monoclinic Sc4PAsBiSb in P2/m | DFT (PBEsol) | lowest optical phonon at the zone centre (negative if imaginary) 75.23 cm⁻¹
InCu2Sb in R-3m | DFT (PBEsol) (remark: without LO-TO splitting) | top optical phonon 162 cm-1
rhombohedral Ca2BiSbO6 in R-3 | mBJ | calculated smallest direct gap 3.896 eV
CsO in Cmce | r2SCAN meta-GGA | volume 26.3 Å³/atom; vs measured: CsO (Immm): volume 26.11 Å³/atom (diffraction)
GaGePb in R-3m | r2SCAN+SOC | volume 27.9 Å³/atom
ReWS3Se in P3m1 | HSE06+D3(BJ) | calculated band gap 0.00 eV
monoclinic SnPtS2Se2 in C2/m, +1.6% uniaxial strain along [001] | rVV10 (remark: without LO-TO splitting) | top optical phonon 293 cm-1
Ti2Au2NiCuZn2 in P-4m2 | PET-OMat-S (machine-learned potential) (remark: without LO-TO splitting) | top optical phonon 243 cm-1
trigonal TaW2MoP4 in P3m1 | HISS | calculated band gap 0.00 eV
tetragonal Sc3Ru2Si in P4/mmm | r2SCAN+D3(BJ) | energy of formation -0.73 eV/atom
rhombohedral Cd3GeI8 in R-3m, +1% biaxial strain in the (0001) plane, other dimensions held | rVV10 | energy relative to the unstrained cell 1.236 meV/atom | mean in-plane stress, positive in tension 0.526 GPa
orthorhombic In2AlAs2N in Imm2 | BEEF-vdW | density of states within about 0.2 eV of the Fermi level 0.100 states/eV per atom
CoB in P63/mmc, on the lattice of PtB | DFT (PBEsol) | density of states within about 0.2 eV of the Fermi level 0.562 states/eV per atom | mean Fermi velocity 1.713 10⁵ m/s | largest spin moment on one atom 0.000 μB
tetragonal Li2TlI3 in P-4m2, at 2 GPa | DFT (PBEsol) | volume 30.1 Å³/atom
trigonal AuCuCoSn in P3m1, at 15 GPa | r2SCAN meta-GGA | lattice constant a 3.847 Å | lattice constant c 4.777 Å | density 11.88 g/cm³ | mean distance to the nearest neighbour 2.434 Å | shortest distance from Au to its first shell of neighbours 2.509 Å | longest distance from Au to its first shell of neighbours 2.532 Å
BaScGeF in P4/nmm | DFT (PBEsol) | energy of formation -1.86 eV/atom
trigonal Al6N5P in P31m | HSE06 hybrid DFT | calculated band gap 4.39 eV
hexagonal Ni5In in P-62m, on the lattice of Cu5In | DFT (PBEsol) | lowest optical phonon at the zone centre (negative if imaginary) 108.8 cm⁻¹
tetragonal PtCu in P4/mmm | OFR2 | volume 13.3 Å³/atom
SbNbO4 in P21/c | DD-RSH-CAM | calculated band gap 4.06 eV; vs measured: SbNbO4 (Pna21): band gap 3.1 eV (powder)
cubic TiIrCdAl in F-43m | PET-MAD-S 1.6 (machine-learned potential) | lowest optical phonon at the zone centre (negative if imaginary) 83.95 cm⁻¹
trigonal Ge3C in P3m1 | optB88-vdW | volume 18.1 Å³/atom
hexagonal Ti4GaC2Se in P-6m2 | DFT (PBEsol) (remark: without LO-TO splitting) | top optical phonon 635 cm-1
orthorhombic MgZnO2 in Pmmn, +1% biaxial strain in the (100) plane | DFT (PBEsol) | calculated band gap 2.26 eV; vs measured: Mg0.5Zn0.5O (alloy): band gap 4.5 eV (film)